Computed values

Crystal & Space group & Case & Theory & Remark & Result & lab value \\
\hline
Ti-Ga-Pb compound Ti$_{6}$GaPb & Pm$\bar{3}$ & - & revPBE & doubtful: it includes the strain energy of another functional's geometry & formation enthalpy -0.14 eV per atom & - \\
rhombohedral F$_{3}$Fe & R$\bar{3}$c & - & PBE & - & net magnetic moment μ 0.00 Bohr magnetons per atom & - \\
Ge$_{2}$S$_{5}$Sb$_{2}$ & Cm & biaxially strained by +1% in the (001) plane & PBEsol & - & mean atomic volume 22.7 Å3/atom & - \\
CuAc4HgGe2 & R-3m & - & PET-OMat-S (machine-learned potential) & - & G$_{H}$ 16.29 GPa; polycrystalline Young's modulus (Hill) 43.97 GPa; C11 70.66 GPa; C12 40.30 GPa; C13 36.38 GPa; C33 70.66 GPa & - \\
ordered RbI$_{0.5}$Br$_{0.5}$ & P4/mmm & - & PBE & - & mean atomic volume 41.1 Å3/atom & - \\
Ba$_{2}$TiSnO$_{6}$ (barium titanium tin oxide) & Amm2 & +2% [001] uniaxial strain & rigid-ion Morse (force field) & doubtful & E$_{strain}$ 3.802 meV atom⁻¹; tension-positive uniaxial stress 4.479 GPa & - \\
MgZn2-type Ru$_{2}$Sc & - & - & r²SCAN & - & length of lattice vector a 5.100 Å; unit-cell parameter c 8.630 Å; D$_{calc}$ 8.444 g/cm^3; avg. NN distance r$_{NN}$ 2.673 Å; minimum first-shell distance around Ru 2.469 Å; maximum distance from Ru to its first-shell neighbors 2.639 Å & a = 5.195, c = 8.525 Å (MgZn2 type (C14)) \\
GeHfN$_{8}$Si$_{2}$Sn$_{2}$ & Pm & biaxially strained by -0.8% in the (001) plane & PET-OMAD-S (machine-learned potential) & - & E$_{strain}$ 1.190 meV atom⁻¹; mean in-plane stress σ$_{∥}$ (positive = tensile) -1.778 GPa & - \\
Ru-Co-Ni compound Ru$_{2}$CoNi & P3m1 & - & PET-OMat-S (machine-learned potential) & - & G$_{H}$ 116.2 GPa; polycrystalline Young's modulus (Hill) 298.3 GPa; C11 407.5 GPa; C12 154.4 GPa; C13 132.7 GPa; C33 411.1 GPa & - \\
ordered In$_{0.5}$Ga$_{0.5}$N & R3m & - & r²SCAN & - & lowest optical-branch frequency at the BZ center (negative for an imaginary mode) 106.4 1/cm & - \\
Br$_{4}$Ca$_{4}$Ge & P$\bar{4}$3m & - & PBEsol & - & formation enthalpy -1.42 eV per atom & - \\
CoIr$_{2}$NiSi$_{4}$ (cobalt iridium nickel silicide) & Pm & -1.5% biaxial strain in (001), no Poisson relaxation & PBEsol & - & DOS near E$_{F}$ (about ±0.2 eV) 0.297 states/eV per atom & - \\
Co-Ag compound CoAg$_{2}$ & Fm$\bar{3}$m & - & EAM (force field) & - & mean atomic volume 17.7 Å3/atom & - \\
Pd-Fe compound PdFe & Pm$\bar{3}$m & P = 7.5 GPa & PW91 & - & net magnetic moment μ 1.69 Bohr magnetons per atom & PdFe (alloy, Fm-3m) at ambient pressure: saturation moment per atom = 1.685 μB (magnetic induction) \\
HfTi$_{2}$N$_{3}$ (hafnium titanium nitride) & C2/m & - & PBEsol & - & DOS near E$_{F}$ (about ±0.4 eV) 0.381 states/eV per atom & - \\
wurtzite InN & P6$_{3}$mc & -1% [0001] uniaxial strain & PBEsol & - & mean atomic volume 15.3 Å3/atom & unstrained InN (P63mc): volume = 15.39 Å³/atom (diffraction) \\